Formula; Symmetry; Case; Theory; Remark; Result; observed
α-quartz silicon dioxide (0001); -; slab thickness = 10.9 Å; PBEsol+D3; doubtful: it includes the strain energy of another functional's geometry; surface formation energy 2.41 J/m^2; SiO2 (quartz, P3121): mean surface energy 0.78 J/m² (powder)
HgI2-type zinc dichloride; -; free-standing 2D crystal, 1-layer-thick film; vdW-DF-cx; -; cleaving energy 0.26 J/m^2; -
B2 ScAg; Pm-3m; (110) surface, 4.8 Å film; revPBE; -; average DOS within approximately ±0.2 eV of the Fermi level 1.230 states/eV per atom; -
Pb2SSe; P2/m; (110) surface, 11.0 Å film; r2SCAN meta-GGA; -; ionization energy 4.95 eV; -
Ga₄SbAs₃; P4̄3m; -; DFT (PBE); -; volume per atom 25.3 Å^3/atom; -
TaNbC₂; P4/mmm; substitutional Ti impurity at the Ta site, 25% Ti doping; r2SCAN meta-GGA; -; "lattice parameter along the a axis 3.153 Å; length of lattice vector c 4.461 Å; average of the 6 shortest interatomic distances from the doping site 2.220 Å; atomic volume change ΔΩ/Ω0 -0.967 %"; -
CoPt₃Si₄; Pm; -; revTPSS; -; calculated bandgap 0.00 eV; -
face-centered cubic ruthenium metal; -; neutral interstitial N atom, relative to the pure elements, supercell of 27 atoms; DFT (PBE); -; E_f 0.57 eV; -
BaFe2PAs; I4mm; (100) surface, 7.7 Å film; DFT (PBEsol); doubtful; work function Φ 3.82 eV; -
hexagonal yttrium(III) oxide; P3̄m1; neutral interstitial H atom, O-rich environment, 30 atoms per supercell; DFT (PBEsol); -; E_f 2.49 eV; -
ScCu₂InO₄; P3̄m1; neutral Cu-on-In antisite defect, 32-atom simulation cell, -1% equibiaxial strain parallel to (0001); DFT (PBEsol); -; "total magnetic moment per cell 2 μB; maximum spin magnetic moment on a single atom 0.766 μB"; -
2H-gold; -; -; DFT-LDA; -; "average DOS within approximately ±0.2 eV of the Fermi level 0.300 states/eV per atom; avg. Fermi velocity vF 12.85 10⁵ m/s"; -
Al₅Ga₃B₂As₁₀; R3m; -; HSEsol; -; calculated bandgap 0.70 eV; -
GeSb2SeTe3; R3m; neutral Sb interstitial, 28-atom cell; DFT (PBE); -; average DOS within approximately ±0.4 eV of the Fermi level 0.440 states/eV per atom; -
CdZnO₂; P3m1; substitutional N impurity at the O site (next to 4 Zn), 1 in every 16 substituted; r2SCAN meta-GGA; -; "total magnetic moment per cell 1 μB; maximum spin magnetic moment on a single atom 0.371 μB"; -
Cd₂SSe (110); P4/mmm; slab thickness = 8.3 Å; PBE+D3; doubtful; work function Φ 5.09 eV; -
Ga3AlN4; P3m1; (11-20) surface, 6.4 Å film; WC; doubtful: it includes the strain energy of another functional's geometry; surface formation energy 2.01 J/m^2; -
InAlO₃; R3c; -; DFT (PBEsol); -; "C44 93.66 GPa; Poisson's ratio (Voigt–Reuss–Hill average) 0.263; polycrystalline longitudinal sound velocity 7.165 km/s; aggregate shear-wave velocity VS 4.062 km/s; Debye temperature derived from elastic moduli 619.7 K"; -
CaGeSi; Cm; substitutional Ga impurity at the Si site, 1 in every 12 substituted; DFT (PBE); -; "lattice parameter along the a axis 6.831 Å; unit cell dimension b 3.944 Å; length of lattice vector c 5.730 Å; average of the 3 shortest interatomic distances from the doping site 2.572 Å; atomic volume change ΔΩ/Ω0 0.742 %"; -
LaScY2O6; Cm; -; optB88-vdW; -; electron band mass 1.09 m_0; -
Li₄NCl (112̄0); R3̄m; slab thickness = 7.2 Å; r2SCAN meta-GGA; doubtful: it includes the strain energy of another functional's geometry; surface formation energy 0.61 J/m^2; -
InGaN2; Cm; Fe substituting for Ga (site 1 of 3), 1 in 9; SevenNet-0 (machine-learned potential); -; substitution energy 1.88 eV; -
B2 PtAl (110); Pm3̄m; slab thickness = 10.9 Å; MEAM (force field); -; surface formation energy 1.85 J/m^2; -
petříčekite (copper diselenide); -; (001) surface, slab thickness = 9.5 Å; PBE+D3(BJ); -; average DOS within approximately ±0.2 eV of the Fermi level 0.588 states/eV per atom; -
w-BN; P63mc; -; DFT (PBEsol); -; volume per atom 5.9 Å^3/atom; BN (F-43m): volume 5.91 Å³/atom (diffraction)
Heusler LuAu₂In; -; substitutional Ga impurity at the In site, 1 in every 8 substituted; WC; doubtful: it includes the strain energy of another functional's geometry; substitution energy 0.17 eV; -
GeSi3O8; P2/m; Al substituting for Si (site 1 of 2), 1 in 12; PBE+D3; doubtful: it includes the strain energy of another functional's geometry; substitution energy 0.68 eV; -
BaSrPt₁₀; P6/mmm; -; rSCAN; -; calculated bandgap 0.00 eV; -
BiSbTe3; R3m; sheet, 1 layer; PET-OMat-S+D3(BJ) (machine-learned potential); -; formation energy -0.10 eV/atom; -
In₂CO (112̄0); R3m; slab thickness = 3.7 Å; DFT (PBE); -; surface formation energy 0.74 J/m^2; -
Ni2TiAl; Fm-3m; neutral Ti vacancy, 32-atom cell; DFT (PBEsol); -; "average outward relaxation of the first-neighbor shell around the defect 0.033 Å; maximum change in position of a host atom 0.049 Å"; -
Ta2O5; Cmmm; (010) surface, 6.5 Å film; PBE0@PBE; -; calculated minimum direct energy gap 5.458 eV; bulk Ta2O5 (Amm2): band gap 4.0 eV (powder, diffuse reflectance)